Computed values

We ran r²SCAN on Nd2TiVO6 (P2/c) (remark: 4f moments left out) and found that its maximum local magnetic moment is 1.90 Bohr magnetons, its J<sub>s</sub> is 0.00 T and its magnetic energy difference ΔE = E<sub>other</sub> − E<sub>FM</sub> (lowest-energy other order) is -35 meV per magnetic atom.
We ran r²SCAN+rVV10 on the (011) surface of AgSbSe (P-1) and found that its surface energy γ is 0.40 J/m².
We ran r²SCAN on chrisstanleyite Ag<sub>2</sub>Pd<sub>3</sub>Se<sub>4</sub> and found that its ΔH<sub>f</sub> is -0.32 eV atom⁻¹.
When CaPdAs (Pnma) is calculated with the RPA on formation and cohesion (on r²SCAN's orbitals) (remark: from grey As), the RPA-calculated E<sub>form</sub> is -0.98 eV atom⁻¹.
When Co<sub>3</sub>GaGe<sub>3</sub> (P-1) is calculated with r²SCAN, the shear modulus μ is 76 GPa and the Young's modulus (Y) is 193 GPa.
When nickel orthotitanate (Ni<sub>2</sub>TiO<sub>4</sub>) (Fd-3m) is calculated with r²SCAN+U, the stabilisation energy of the lowest-energy order found (collinear or non-collinear) with respect to the candidate's own magnetic order is 0.0 meV per magnetic atom, the stabilisation energy of non-collinear magnetic order at fixed crystal structure is 0.0 meV per magnetic atom, the E(lowest collinear) − E(noncollinear) is 0.0 meV per magnetic atom, the energy gain of noncoplanar order over the lowest coplanar or collinear state is 0.0 meV per magnetic atom, the energy of the FM state above the lowest magnetic order (collinear or noncollinear) is 0.0 meV per magnetic atom and the net magnetization per magnetic atom after relaxation of the spin directions is 2.00 Bohr magnetons.
When YFe<sub>2</sub>BeSi (I4mm) is calculated with r²SCAN, the maximum local magnetic moment is 2.37 Bohr magnetons, the J<sub>s</sub> is 0.00 T, the magnitude of the spin polarisation of the Fermi-level density of states is 0.00 % and the magnetic energy difference ΔE = E<sub>other</sub> − E<sub>FM</sub> (lowest-energy other order) is -15 meV per magnetic atom.
When mercury beryllium telluride (HgBeTe2) (I-42d) is calculated with HSE, the calculated E<sub>g</sub>^dir is 1.91 eV and the calculated electronic band gap E<sub>g</sub> with SOC included is 1.60 eV.
We ran r²SCAN+U on MnFe6In3GaTiO18 (Pnn2) and found that its volumetric mass density is 5.58 g cm⁻³ and its formation energy ΔE<sub>cp</sub> relative to the most competing phases is 63 meV/atom.
We ran r²SCAN on Sc2WFeOs4B2 (P4/mbm) (plane: (0 0 1), along: 1 0 0) and found that its (001)[100] ideal shear strength is 25.2 GPa and its critical shear strain γ<sub>c</sub> at peak stress is 20 %.
When BaLa<sub>2</sub>Mn<sub>3</sub>N<sub>6</sub> (C2) is calculated with r²SCAN, the weight fraction released as N<sub>2</sub> in the first step is 1.3 %.
When GaCrGeS<sub>5</sub> (P1) is calculated with r²SCAN+rVV10 (remark: the magnetic order is undecided), the maximum local magnetic moment is 2.77 Bohr magnetons, the J<sub>s</sub> is 0.21 T and the magnetic energy difference ΔE = E<sub>other</sub> − E<sub>FM</sub> (lowest-energy other order) is 0.0 meV per magnetic atom.
When La<sub>2</sub>CuNiO<sub>5</sub> (C2/m) is calculated with r²SCAN+U, the volumetric mass density is 6.81 g cm⁻³.
When Ag<sub>2</sub>HgZnCl<sub>4</sub> (I-42m) is calculated with G0W0@HSE06, the minimum direct G0W0 band gap (HSE06 starting point) is 4.85 eV and the E<sub>g</sub>^dir − E<sub>g</sub> (HSE06+G0W0) is 0.98 eV.
When Mo3MnFe2NH2 (Fd-3m) is calculated with r²SCAN, the magnetic moment per atom is 0.24 μ_B/atom.
We ran r²SCAN on In<sub>2</sub>SiO<sub>3</sub> (Pnma) and found that its ΔH<sub>f</sub> is -1.97 eV atom⁻¹.
When Mg3MoO6 (R3) is calculated with r²SCAN, the magnetic moment per atom is 0.00 μ_B/atom.
When HfMnZn<sub>2</sub> (P6<sub>3</sub>/mmc) is calculated with r²SCAN, the volume is 15.8 A^3/atom.
We ran r²SCAN+U on CaCuO2 (P6122) and found that its ΔH<sub>f</sub> is -1.88 eV atom⁻¹.
When InCrO<sub>3</sub> (R3c) is calculated with r²SCAN+U, the maximum local magnetic moment is 2.46 Bohr magnetons, the J<sub>s</sub> is 0.63 T and the magnetic energy difference ΔE = E<sub>other</sub> − E<sub>FM</sub> (lowest-energy other order) is 0.5 meV per magnetic atom. Measurements on InCrO3 (Pnma) find an ordered moment of 2.5 μB (for Cr, at 1.5 K, by neutron diffraction, on a polycrystal).
When chalcopyrite-type zinc silicon phosphide is calculated with LAK, the bulk elastic modulus is 92 GPa. As measured, it has a bulk modulus of 97.5 GPa (powder).
We ran r²SCAN on half-Heusler HfPtGe and found that its volumetric mass density is 12.87 g cm⁻³, its formation energy ΔE<sub>cp</sub> relative to the most competing phases is -245 meV/atom and its cohesive energy is 6.41 eV atom⁻¹.
When LaInSe<sub>3</sub> (Cmcm) is calculated with r²SCAN+rVV10, the volumetric mass density is 6.32 g cm⁻³, the formation energy ΔE<sub>cp</sub> relative to the most competing phases is 10 meV/atom and the cohesive energy is 4.51 eV atom⁻¹. Experiment gives LaInSe3 (hexagonal) a density of 5.78 g/cm³ (directly measured density, not X-ray).
We ran PET-MAD, harmonic, on a structure that the potential relaxed and DFT didn't on SrRu2Si (Cmcm) and found that its lowest zone-center optical phonon frequency (MLIP, imaginary shown as negative) is 101 cm-1, its ω<sub>max</sub>(Γ) (MLIP, no LO-TO splitting) is 321 cm-1, its lowest cell-doubling zone-boundary phonon frequency (MLIP, imaginary modes shown as negative) is 29 cm-1, its largest imaginary phonon frequency from a machine-learning potential (given as negative, 0 if none) is 0 cm-1, its upper limit of the phonon spectrum predicted by an ML potential is 332 cm-1 and its MLIP-predicted mean phonon wavenumber is 184 cm-1.